According to RPBE, dimorphite (tetraarsenic trisulfide) (remark: it relaxed far from the starting structure) has a lattice parameter a of 11.105 Å, a unit cell dimension b of 11.091 Å and a length of lattice vector c of 11.707 Å. Experiment gives it a = 9.12, b = 7.99, c = 10.1 Å (diffraction, on the paper's own axes). According to MS2, Ba2SmInTe5 (space group Cmc21) has a lattice parameter a of 4.574 Å, a unit cell dimension b of 20.416 Å and a length of lattice vector c of 14.114 Å. Experiment gives it a = 4.535, b = 20.151, c = 14.086 Å (153 K, diffraction, on the paper's own axes).